Sr2PbN (Cmcm, no. 63) by rev-vdW-DF2 → average volume per atom 26 Å^3/atom
γ-SnF2 (P41212) by r²SCAN → average volume per atom 18 Å^3/atom; vs measured: SnF2 (P212121): volume 18.11 Å³/atom (diffraction)
K2IrC2 (P-3m1, no. 164) by r2SCAN+rVV10 → average volume per atom 24 Å^3/atom
LiSc(CN2)2 (C2/m, no. 12) by rev-vdW-DF2 → average volume per atom 11 Å^3/atom
ilmenite-type TiSnO3 (R-3) by optB86b-vdW → average volume per atom 15 Å^3/atom
SrAuSi (P-6m2) by r²SCAN → average volume per atom 25 Å^3/atom
HfZrO4 (I41/a) by r²SCAN → average volume per atom 11 Å^3/atom
pyrite-type RhO2 by r²SCAN → average volume per atom 9 Å^3/atom